Task: estimate the PBE+D3 result for α-cesium chloride (space group Pm$\bar{3}$m).
Answer: calculated minimum direct energy gap 5.24 eV
As measured, CsCl (Pm-3m) has a band gap of 8.3 eV.

Q: What does r²SCAN+D3 give for Cs2ZnGe3Te8 (space group P212121)?
A: The lattice parameter a is 8.180 Å, the lattice parameter b is 13.208 Å and the c is 18.873 Å.
In the lab, it shows a = 8.134, b = 13.114, c = 18.826 Å (293 K, diffraction, on the paper's own axes).